DFT results

Within DFT (PBEsol), a (100) slab of Ni₂InSb (space group Pmn2₁) (t_film = 3.8 Å) is found to have an electron work function of 4.30 eV.

Within r2SCAN meta-GGA, a two-dimensional crystal of ZrSnTe₁₀ (remark: doubtful) is found to have an electron work function of 5.20 eV.

Within r2SCAN meta-GGA, a neutral S vacancy in a sheet of ZrS2 (36-atom cell) is found to have an electron work function of 5.07 eV.

A (100) slab of SrAu₂As₂ (space group P4/nmm) (t_film = 9.0 Å) was studied in revPBE+D3(BJ), where its electron work function equals 4.06 eV.

A (100) slab of PdNiAlBi (space group Pmn2₁) (t_film = 4.2 Å) was studied in DFT (PBE), where its electron work function equals 4.29 eV.

A (100) slab of Ru₂GeSi (space group P2₁) (t_film = 4.8 Å) was studied in DFT (PBE), where its electron work function equals 4.53 eV.

Within DFT-LDA, the (0001) surface of WCoAl (space group P3112) (8.5 Å film) is found to have an electron work function of 4.80 eV.

A (010) slab of PdNiGeSi (space group P2₁/m) (t_film = 6.9 Å) was studied in r2SCAN meta-GGA, where its electron work function equals 4.67 eV.

A (111) film of Pd (about 9 Å thick, with Ag for the outermost Pd) was studied in DFT (PBE), where its electron work function equals 4.65 eV.

Within DFT (PBEsol), a (10-10) slab of molybdenum mononitride (space group P6₃/mmc) (t_film = 4.9 Å) is found to have an electron work function of 4.57 eV. Experimentally, MoN (phase not stated) has a work function of 5.33 eV (capacitor top electrode material).

A (0001) slab of hexagonal close-packed metallic rhodium (t_film = 6.5 Å) was studied in DFT-LDA, where its electron work function equals 5.55 eV. In the lab, Rh (Fm-3m) shows a work function of 4.98 eV (thermionic).

Within DFT (PBE), a (110) slab of bcc elemental iron (t_film = 17.7 Å) is found to have an electron work function of 4.81 eV. In experiments on it, the work function is 5 eV (single crystal, (110) face).

Within DFT-LDA, a two-dimensional crystal of 2H graphite (carbon) (3 layers thick) (remark: doubtful) is found to have an electron work function of 4.52 eV. When C (graphene, P63/mmc) is measured, the work function is 4.6 eV (monolayer).

Within DFT (PBEsol), a (001) slab of elemental silicon-II (t_film = 4.0 Å) is found to have an electron work function of 4.23 eV. Measurements on Si (Fd-3m) find a work function of 4.8 eV (single crystal, (001) face, clean 2x1 reconstructed surface, doping below 1e18 cm-3, photoemission yield spectroscopy).

A (100) slab of CaFeCoP₂ (space group I-4m2) (t_film = 3.8 Å) was studied in DFT (PBE) (remark: doubtful), where its electron work function equals 4.11 eV.

The (11-20) surface of LaY (space group R3m) (3.7 Å film) was studied in DFT (PBE), where its electron work function equals 2.75 eV.

Within r2SCAN+rVV10, a (100) slab of copper diselenide (space group Pnnm) (t_film = 15.0 Å) is found to have an electron work function of 5.22 eV.

Within DFT (PBEsol), a (100) slab of umangite (Cu₃Se₂) (t_film = 12.5 Å) is found to have an electron work function of 5.48 eV.

A (010) slab of Sn₂Si₃CGe₄ (space group Cm) (t_film = 5.8 Å) was studied in PW91, where its electron work function equals 4.38 eV.

The (001) surface of rock-salt TiC (space group Fm-3m) (4.3 Å film) was studied in BLYP, where its electron work function equals 3.54 eV. Measurements on it find a work function of 3.8 eV ((001) face, experiment quoted from Oshima et al.).

A (100) slab of VNbO₄ (space group I-4m2) (t_film = 5.8 Å) was studied in LDA+U, where its electron work function equals 4.75 eV.

A (110) slab of Ti₂CN (space group P4/mmm) (t_film = 8.5 Å) was studied in DFT (PBEsol), where its electron work function equals 3.66 eV.

Within DFT (PBE), a (0001) slab of C40 tantalum disilicide (t_film = 10.9 Å) is found to have an electron work function of 4.35 eV. When TaSi2 (P6222) is measured, the work function is 4.71 eV (298 K).

A (100) slab of Co₃Pd (space group Imm2) (t_film = 6.4 Å) was studied in DFT (PBE), where its electron work function equals 4.12 eV.

Within DFT (PBE), a (001) slab of S phase (MgCuAl₂) (t_film = 7.1 Å) is found to have an electron work function of 4.13 eV.

Within DFT (PBEsol), a neutral Nb vacancy in a sheet of NbSe2 (36-atom cell) is found to have an electron work function of 5.06 eV.

Within DFT (PBEsol), a (100) slab of LaCo₂Ge₂ (space group I4/mmm) (t_film = 4.0 Å) is found to have an electron work function of 3.99 eV.

A (111) slab of Tl₂WCl₆ (space group Fm-3m) (t_film = 11.6 Å) was studied in DFT-LDA, where its electron work function equals 4.70 eV.

A (11-20) slab of CaAl₂Si₂ (space group P-3m1) (t_film = 6.2 Å) was studied in DFT (PBEsol), where its electron work function equals 4.22 eV.

Within DFT (PBE), a (001) slab of NaCl-type ytterbium(II) sulfide (t_film = 14.1 Å) is found to have an electron work function of 2.64 eV.

A (100) slab of IrCoNiSi₆ (space group I4mm) (t_film = 7.7 Å) was studied in DFT (PBEsol), where its electron work function equals 4.89 eV.

Within DFT (PBE), a (001) slab of PtSn₄ (space group Ccce) (t_film = 6.5 Å) is found to have an electron work function of 4.10 eV. When PtSn4 (orthorhombic PtSn4, Ccce) is measured, the work function is 4.7 eV (film, (010) face, photoemission secondary electron cut-off).